First-principles data

| crystal | symmetry | system | functional | remark | workfunction [eV] | experiment |
|---|---|---|---|---|---|---|
| SnSb | - | (100) slab, thickness t ≈ 15 Å | DFT-PBEsol | - | 4.29 | - |
| tetragonal FeSe | P4/nmm, tetragonal | 2D slab, thickness of 2 layers | rev-vdW-DF2 | doubtful | 4.58 | FeSe (P4/nmm): work function 5.05 eV (on the (001) face, by laser photoemission, on a cleaved crystal) |
| PdNiSi2 | Pmn21 | (010) surface, 10.7 Å film | DFT-PBEsol | - | 4.81 | - |
| MgTe3 | P-421m | (100) surface, 15.5 Å film | rVV10 | doubtful: the cells may differ in a second way, such as a distortion that only some of them made, so their differences needn't come from the stated change | 4.99 | - |
| monoclinic SrCaN | P2/m, monoclinic | (110) slab, film thickness 9.5 Å | DFT-r2SCAN | - | 2.25 | - |
| InAlSTe$_{2}$ | - | 2D slab | DFT-PBE | doubtful | 5.49 | - |
| monoclinic BaAu$_{2}$PbO$_{4}$ | C2/m, monoclinic | (010) slab, film thickness 5.7 Å | DFT-r2SCAN | - | 4.79 | - |
| rhombohedral Si$_{2}$CGe | R3m, rhombohedral | (11$\bar{2}$0) slab, film thickness 5.0 Å | DFT (LDA) | - | 5.06 | - |